[r²SCAN] L12 NiFe3 [Pm-3m, No. 221]: volume = 11.6 Å³/atom
[MACE-MPA-0 (machine-learned potential)] TiSn3S6Se2 [Cm]: volume = 23.9 Å³/atom
[GGA-PBEsol] thenardite (anhydrous sodium sulfate), under biaxial strain of -1.5% in the (001) plane: volume = 12.5 Å³/atom [observed: unstrained Na2SO4 (Fddd): volume = 12.67 Å³/atom (diffraction)]
[GGA-PBEsol] HfZr3Se8 [Pmmm]: volume = 22.5 Å³/atom
[optB88-vdW] cubic Zr2SrBaO6 [Fm-3m, No. 225]: volume = 14.8 Å³/atom
[PET-MAD-S 1.6 (machine-learned potential)] monoclinic Zr3TaSi2Ge2 [Pm, No. 6]: volume = 17.5 Å³/atom
[GFN1-xTB (tight binding)] trigonal SnSi5C6 [P3m1, No. 156], under biaxial strain of +1.5% in the (0001) plane: volume = 11.9 Å³/atom
[rVV10] tetragonal SnMgS2 [P4/nmm, No. 129]: volume = 26.8 Å³/atom